Computed values

Calculations on ordered Cd0.75Hg0.25TlCl (I-42m) (biaxial ε∥ = +2.4%, (001) plane) with hybrid DFT (HSE06) yield an elastic strain energy of 4.480 meV per atom and a ⟨σ∥⟩ (tension positive) of 0.914 GPa.
Calculations on B2Pt6Sr (P6/mmm) with SevenNet-0 (machine-learned potential) yield a min. optical phonon freq. at Γ (imag. as negative) of 66.58 cm-1.
With HSE03, we obtain for CoTa3W2 (P4/mmm) an atomic volume of 15.9 A^3/atom.
Calculations on CdPb4S6Sn (P-3m1) with DFT (r2SCAN) yield a computed smallest direct gap of 0.598 eV.
With DFT-PBEsol, we obtain for CNNaO (R3m) (at a pressure of 10 GPa) a reciprocal of the direction-averaged inverse hole effective mass of 1.814 m0.
Calculations on CSi (P42/mnm) (biaxial ε∥ = -1.6%, (001) plane) with DFT-PBEsol yield an atomic volume of 10.5 A^3/atom. When unstrained CSi (24-layer polytype, R3m) is measured, the volume is 10.37 Å³/atom (diffraction).
With MACE-MPA-0 (machine-learned potential), we obtain for CaO3W (R-3c) (remark: without LO-TO splitting) a highest Γ-point phonon frequency of 488 cm-1.
Calculations on HgPb3S3Se (Pmmm) with DFT (r2SCAN) yield an enthalpy of formation of -0.51 eV atom⁻¹.
Calculations on Cd2InPt (P4/mmm) with DFT-PBEsol yield an atomic volume of 18.6 A^3/atom.
Calculations on AgAu2CaZn2 (P-3m1) with hybrid DFT (HSE06) yield an elastic stiffness c33 of 64.51 GPa, an elastic stiffness c44 of 24.86 GPa, an isotropic Poisson ratio (VRH) of 0.318, a polycrystalline P-wave velocity of 3.270 km s⁻¹, a polycrystalline shear wave velocity of 1.691 km s⁻¹ and a Debye characteristic temperature from elastic data of 209.1 K.
With DFT-PBEsol, we obtain for ordered Mg0.25Zn0.75S0.75Se0.25 (P3m1) a min. optical phonon freq. at Γ (imag. as negative) of 49.87 cm-1, a mean phonon thermal conductivity κph at a temperature of 300 K of 12.61 W m⁻¹ K⁻¹, a phonon thermal conductivity κph in the plane normal to c at 300 K of 14.32 W m⁻¹ K⁻¹, a lattice thermal conductivity parallel to c (300 K) of 9.203 W m⁻¹ K⁻¹ and an isotopically pure lattice thermal conductivity κ_pure at 300 K, averaged over x, y and z of 13.10 W m⁻¹ K⁻¹.
With SevenNet-0 (machine-learned potential), we obtain for ordered Mg0.5Zn0.5Pd (P4/mmm) (remark: doubtful: it relaxed to a cell whose proportions differ from the given one's by over 8%) an enthalpy of formation of -0.68 eV atom⁻¹.
With SevenNet-l3i5 (machine-learned potential), we obtain for AgBa2Li3Y2 (I4mm) (remark: doubtful: it relaxed to a cell whose proportions differ from the given one's by over 8%) a polycrystalline shear wave velocity of 1.323 km s⁻¹ and a Debye characteristic temperature from elastic data of 139.1 K.
Calculations on GeSiVW (Pmm2) (in the WTiSiGe lattice) with DFT-PBEsol yield an electron-phonon interaction constant lambda of 0.463 and an electron mean free path (EMFP) at 300 K of 4.303 nm.
Calculations on GeP2 (Pa-3) with DFT (LDA) yield an atomic volume of 17.0 A^3/atom.
Calculations on Al2As6Ga5Sb (R3m) (uniaxial strain ∥ [11-20]: +2%) with hybrid DFT (HSE06) yield a computed bandgap of 0.44 eV.
Calculations on ordered Cd0.5Zn0.5S0.75Se0.25 (Amm2) with Stillinger-Weber (force field) (remark: without LO-TO splitting) yield a highest Γ-point phonon frequency of 436 cm-1.
With LAK, we obtain for B2 RuV (Pm-3m) (uniaxial strain ∥ [111]: +1.5%) a density of states N(E) averaged over approximately EF ± 0.2 eV of 1.563 states/eV per atom, a Fermi velocity averaged over the Fermi surface of 3.046 10⁵ m/s, an elastic strain energy of 2.214 meV per atom and a uniaxial normal stress (compression negative) of 3.648 GPa.
Calculations on K2PbGeBr6 (R3) (at 3 GPa) with DFT-PBEsol yield an atomic volume of 30.3 A^3/atom.
With PET-OMat-S (machine-learned potential), we obtain for Ir2RhW (Cmcm) an enthalpy of formation of -0.36 eV atom⁻¹.
Calculations on Cs4P2Zn (R-3m) (biaxial ε∥ = +1.6%, (0001) plane) with DFT (r2SCAN) yield an atomic volume of 44.3 A^3/atom.
Calculations on CdCuZr (P-6m2) with MS-PBEl yield an atomic volume of 17.9 A^3/atom.
With DFT-PBEsol, we obtain for As2GaN2Sb3 (Amm2) a min. optical phonon freq. at Γ (imag. as negative) of -150.1 cm-1.
With DFT-PBEsol, we obtain for AsCu5 (Cmmm) an atomic volume of 12.1 A^3/atom.